Simulation summary

Cd3Sn5Se8 (Fmm2) / rev-vdW-DF2 / formation energy: -0.3 eV/atom
GaIn₂Sb₃ (Imm2, orthorhombic) / AM05 / formation energy: -0.1 eV/atom
NbSiCSn (P3m1, trigonal) / r²SCAN (remark: doubtful: it includes the strain energy of another functional's geometry) / formation energy: 0.5 eV/atom
ScAl3O6 (R3) / LDA (remark: doubtful: it includes the strain energy of another functional's geometry) / formation energy: -3.5 eV/atom
RuNiPtSi₆ (Imm2, orthorhombic) / PET-OMat-S (machine-learned potential) / formation energy: -0.4 eV/atom
Sn₂ZnCdO₆ (R3, rhombohedral) / GGA-PBE (remark: doubtful: it includes the strain energy of another functional's geometry) / formation energy: -1.4 eV/atom
GeSb2Se4, sheet / PET-MAD-S 1.6 (machine-learned potential) / formation energy: -0.2 eV/atom
α-quartz SiO2 (P3221) / GGA-PBE / formation energy: -2.8 eV/atom [lab value: formation enthalpy -910.9 kJ/mol (298 K, Kubaschewski thermochemical tables)]
L21 AlZr₂Ti / PET-OMat-S (machine-learned potential) (remark: not the ground state) / formation energy: -0.2 eV/atom
Sn₂CuAuPd₄ (Amm2, orthorhombic) / GGA-PBE (remark: doubtful: it includes the strain energy of another functional's geometry) / formation energy: -0.3 eV/atom
Sn₂NiCu₃Ag₂ (Pm, monoclinic) / MACE-MPA-0 (machine-learned potential) / formation energy: 0.0 eV/atom
Al₆NbTi (Cmmm, orthorhombic) / PET-MAD-S 1.6 (machine-learned potential) / formation energy: -0.5 eV/atom